First-principles data

| crystal | symmetry | case | functional | calculated widest gap in the density of states around E_F [eV] | calculated gap between the highest occupied and lowest unoccupied levels [eV] | expt. |
|---|---|---|---|---|---|---|
| ordered Mg₀.₂₅Zn₀.₇₅O | P3m1 | - | mBJ | 3.001 | 3.001 | Mg0.25Zn0.75O (alloy, wurtzite, P63mc): band gap 3.8 eV (film, 300 K, optical absorption) |
| BiSb₃Se₃Te₃ | P1 | neutral tellurium monovacancy (site 3 of 3), calculated in a cell of 30 atoms | LAK | 0.425 | 0.425 | - |